Computed values

compound; space group; case; method; remark; result; observed
Mg2Y3Au3Zn(010) surface; Amm2; 6.5 Å film; DFT (r2SCAN); -; specific surface energy 1.3 J/m2; -
Al6PAs3Sb2; P3m1; neutral Al vacancy (site 6 of 6), 48-atom cell; RS-DDH; doubtful; "net spin magnetic moment per cell 0.500 μ_B; highest spin moment of any atom 0.090 μ_B"; -
Zr4InN3; P6_3/mmc; oxygen incorporated on the nitrogen sublattice (site 2 of 2), 1 in 18; DFT-PBEsol; -; N(E) within ~0.4 eV of E_F 0.313 states/eV per atom; -
Sr2CaO3; P-3m1; -; SevenNet-l3i5+D3(BJ) (machine-learned potential); -; wavenumber of the lowest-lying optical phonon at the Brillouin zone centre (negative if imaginary) 99.29 1/cm; -
beta-tellurium(VI) oxide; -; palladium incorporated on the tellurium sublattice, 1 in 8; DD-RSH-CAM; doubtful; calculated max. energy gap near E_F 1.167 eV; undoped TeO3 (VF3-type rhombohedral (phase I, beta-TeO3), R-3c): band gap = 3.25 eV (powder)
Mg2STe(110) surface; I-42d; 4.3 Å film; TPSS; -; E_vac − E_VBM 6.2 eV; -
Co7B3; P6_3mc; iron incorporated on the cobalt sublattice (site 1 of 3), 1 in 28; DFT (r2SCAN); -; "N(E) within ~0.4 eV of E_F 0.631 states/eV per atom; spin polarization ratio near the Fermi energy -52.98 %; net spin magnetic moment per cell 38.86 μ_B; highest spin moment of any atom 2.454 μ_B"; -
Nb8Se3S; I4mm; -; r2SCAN+D3(BJ); -; "N(E) within ~0.4 eV of E_F 0.559 states/eV per atom; ΔE_mix vs. P4/nmm Nb2Se and P4/nmm Nb2S 3.786 meV/atom"; -
Ba2NiGe; R3m; neutral barium monovacancy (site 2 of 2), 28-atom cell, from the pure elements; hybrid DFT (HSE06); doubtful: it includes the strain energy of another functional's geometry; E_f 2.3 eV; -
AuAg4In(010) surface; Cmmm; 12.5 Å film; DFT-PBEsol; doubtful; WF 4.4 eV; -
La2YLuO6; P21/c; Ti substituting for Lu, 1 in 4; r2SCAN+rVV10; -; substitution energy 1.8 eV; -
BaSr3Zn2(110) surface; C2/m; 12.8 Å film; HSEsol; -; N(E) within ~0.2 eV of E_F 0.968 states/eV per atom; -